MS-PBEl run on NbB (niobium monoboride) (P21/m) finished: calculated band gap = 0.00 eV [lab value: NbB (Cmcm): band gap 0 eV (a metal, no gap)]
GW (G0W0 from HSE06) run on ordered CsSr0.5Ca0.5Br3 (Fm-3m) finished: calculated band gap = 6.99 eV
vdW-DF2 run on PbCl2 (lead(II) chloride) (P21/m), (100) biaxial strain, ε = +1% finished: calculated band gap = 3.37 eV [lab value: PbCl2 (Pnma): band gap 4.86 eV (probably a direct gap, at an unstated temperature, from optical spectra, on microcrystals embedded in NaCl)]
DFT (PBEsol) run on Li3NbO4 (lithium orthoniobate) (I4/mmm) finished: calculated band gap = 1.17 eV
HSE06 hybrid DFT run on Li7O6Ta (R3) finished: calculated band gap = 6.09 eV
HSE06 hybrid DFT run on Ti4AsSiN2 (P-6m2) finished: calculated band gap = 0.00 eV
HSE06 hybrid DFT run on AuGa (P-6m2) finished: calculated band gap = 0.00 eV [lab value: AuGa (Pnma): band gap 0 eV (a metal, no gap)]
HSE12s run on CuPt2Sc (I4/mmm) finished: calculated band gap = 0.00 eV
HSE06 hybrid DFT run on SnSe (tin monoselenide) (P3m1), cell parameters taken from SnS finished: calculated band gap = 0.00 eV [lab value: unstrained SnSe (orthorhombic distorted rock salt): band gap 0.9 eV (300 K, indirect)]
rVV10 run on ordered MoS0.5SeTe0.5 (R3m) finished: calculated band gap = 0.41 eV
r2SCAN-L run on C2LaNY2 (P-3m1), (0001) biaxial strain, ε = -2% finished: calculated band gap = 0.00 eV
HSE06+D3 run on Br2ClSi (C2/m) finished: calculated band gap = 5.45 eV